Calculated properties

We ran MACE-MPA-0 (machine-learned potential) on CrS<sub>2</sub> (Pa-3) and found that its mean atomic volume is 15.9 Å³ per atom.

When Ca<sub>4</sub>HgO<sub>5</sub> (I4/m) is calculated with LDA, the mean atomic volume is 13.2 Å³ per atom.

When SrCaSn<sub>4</sub>Se<sub>6</sub> (C2/m) is calculated with PET-OMAD-S (machine-learned potential), the mean atomic volume is 27.0 Å³ per atom.

We ran HSEsol on Y2Cu2Ga (Cmmm) and found that its mean atomic volume is 19.6 Å³ per atom.

We ran mBEEF on diamond cubic Sn (ε<sub>biax</sub> = +2% in the (111) plane) and found that its mean atomic volume is 36.4 Å³ per atom. When unstrained Sn (Fd-3m) is measured, the volume is 34.19 Å³/atom (diffraction).

We ran rVV10 on HgTeSe<sub>2</sub> (C2/m) and found that its mean atomic volume is 28.8 Å³ per atom.

We ran r2SCAN+rVV10 on Sn<sub>2</sub>Ge<sub>3</sub>S<sub>2</sub>Se<sub>3</sub> (R3m) (at 0.5 GPa) and found that its mean atomic volume is 23.3 Å³ per atom.

We ran r²SCAN on BaCa<sub>2</sub>Bi<sub>2</sub> (P-3m1) and found that its mean atomic volume is 40.9 Å³ per atom.

We ran LDA on Cd5S2SeTe2 (R3m) and found that its mean atomic volume is 28.5 Å³ per atom.

When Y3PtNi2 (P4/mmm) is calculated with MACE-MPA-0 (machine-learned potential), the mean atomic volume is 20.2 Å³ per atom.

When NaAlAsH (P63mc) is calculated with vdW-DF-cx, the mean atomic volume is 18.8 Å³ per atom.

We ran HISS on AlB2-type NbB<sub>2</sub> and found that its mean atomic volume is 9.0 Å³ per atom.

We ran rMS-RPBEl on TiPtZn (Cmcm) and found that its mean atomic volume is 15.4 Å³ per atom.

We ran PBEsol on PbSe2 (I4/mcm) (-0.75% uniaxial strain along [100]) and found that its mean atomic volume is 26.1 Å³ per atom.

When Nb<sub>4</sub>AgPd (Cmmm) is calculated with HSE06, the mean atomic volume is 17.0 Å³ per atom.

When Ba6SnGeO2 (Fm-3m) is calculated with r²SCAN, the mean atomic volume is 31.9 Å³ per atom.

We ran r²SCAN on VFe2Ga (Fm-3m) and found that its mean atomic volume is 11.5 Å³ per atom.

When YSeI (Pmmn) (-3% biaxial strain in the (001) plane) is calculated with sX-LDA, the mean atomic volume is 33.5 Å³ per atom.

When K2IBr3 (C2/m) is calculated with PET-OMAD-S (machine-learned potential), the mean atomic volume is 39.9 Å³ per atom.

We ran HSE06+D3 on BaSb2O4 (R-3m) and found that its mean atomic volume is 19.6 Å³ per atom.

When Pd<sub>3</sub>Ag (I4/mmm) is calculated with optB86b-vdW, the mean atomic volume is 15.4 Å³ per atom.

We ran PBEsol on rock-salt MgSe (Fm-3m) (uniaxial strain ∥ [001]: -1.2%) and found that its mean atomic volume is 20.0 Å³ per atom.

We ran BEEF-vdW on NbWTe₄ (Cm, #8) and found that its mean atomic volume is 27.4 Å³ per atom.

We ran PBEsol on ZrPdGeSi (Pmn2<sub>1</sub>) and found that its mean atomic volume is 16.1 Å³ per atom.